DFT results

Compound, Symmetry, Case, expt., Theory, Remark, Result
BN, P-6m2, "isolated sheet, number of layers: 4", -, rVV10, -, cleavage energy Ecl 0.49 J m-2
alpha-GeSe, -, "isolated sheet, number of layers: 2", GeSe (Pnma): electron affinity = 4.27 eV (ionisation energy less the band gap), r2SCAN, -, conduction band minimum below the vacuum level 3.48 eV
ZnCdGaAl3O8, R3m, "neutral interstitial F atom, 28 atoms per supercell, pure elements as reference", -, PBE, doubtful: it includes the strain energy of another functional's geometry, energy of formation 1.42 eV
Co3Si(0001) slab, P63/mmc, d_slab = 3.9 Å, -, PBEsol, -, ⟨dNN⟩ 2.352 Å; separation of the film's two opposite outermost atomic planes 2.059 Å; shortest nearest-neighbor distance 2.338 Å